With DFT (r2SCAN), we obtain for orthorhombic CV3 [Pmmn, orthorhombic] a volume of 11.5 Å³/atom. With SevenNet-0 (machine-learned potential), we obtain for orthorhombic C2FeV5 [Pmn21, orthorhombic] a volume of 10.7 Å³/atom. Calculations on half-Heusler BiCoZr with DFT (PBEsol) yield a volume of 19.3 Å³/atom. With HSE06+D3, we obtain for monoclinic Ga5InSSe5 [Cm, monoclinic] a volume of 25.3 Å³/atom. With DFT (PBEsol), we obtain for rhombohedral Ca4ClIN2 [R-3m, rhombohedral] a volume of 20.2 Å³/atom. Calculations on potassium chloride (KCl) with DFT (r2SCAN) yield a volume of 31.2 Å³/atom. Experiment gives it a volume of 31.15 Å³/atom (diffraction). Calculations on Sc3AsTe2 [C2/c] with DFT (PBEsol) yield a volume of 22.9 Å³/atom. Calculations on monoclinic MoSi2TiV2 [Pm, monoclinic] with BEEF-vdW yield a volume of 14.1 Å³/atom. With DFT (PBEsol), we obtain for tetragonal Co2Nb3W [P4/mmm, tetragonal] a volume of 14.8 Å³/atom. With DFT (r2SCAN), we obtain for monoclinic GaZn4 [C2/m, monoclinic] a volume of 15.1 Å³/atom. With SevenNet-l3i5 (machine-learned potential), we obtain for tetragonal terbium oxytelluride (Tb2O2Te) [I4/mmm, tetragonal] a volume of 19.6 Å³/atom. Experiment gives it a volume of 19.32 Å³/atom (diffraction). With DFT (r2SCAN), we obtain for γ′-AlCu3 a volume of 12.1 Å³/atom. With r2SCAN+D3(BJ), we obtain for orthorhombic GeSeTe3Zr [Cmc21, orthorhombic] a volume of 29.1 Å³/atom. With EAM (force field), we obtain for tetragonal Ag5Al4 [I4/mmm, tetragonal] a volume of 16.7 Å³/atom. With DFT (PBEsol), we obtain for cubic Co4IrTi [F-43m, cubic] a volume of 11.7 Å³/atom. With MACE-MPA-0 (machine-learned potential), we obtain for tetragonal Co4Fe3 [I4/mmm, tetragonal] a volume of 11.6 Å³/atom.